crystal	symmetry	system	theory	volume [Å³ per atom]	measured
tetragonal PdO	-	-	DFT-r2SCAN	13	volume 12.23 Å³/atom (diffraction)
LiNbSe3	R-3c	at 2 GPa	DFT-PBEsol	21	-
W₃NbS₄Se₄	Pm	-	GFN1-xTB (tight binding)	18	-
zinc-blende CdS	F-43m	-	DFT-PBE	26	volume 24.81 Å³/atom (diffraction)
ordered Hf₀.₂₅Zr₀.₂₅Ti₀.₅Si₂	Amm2	-2% biaxial strain in the (001) plane	DFT-PBEsol	15	-
2H-WSe₂	-	+0.8% uniaxial strain along [1-100]	vdW-DF-cx	21	unstrained WSe2 (P63/mmc): volume 20.26 Å³/atom (diffraction)
Zn₅CdS₃Se₃	Cm	+3% biaxial strain in the (100) plane	PET-OMat-S (machine-learned potential)	24	-
AgLiClBr	P3m1	-	DFT-PBEsol	25	-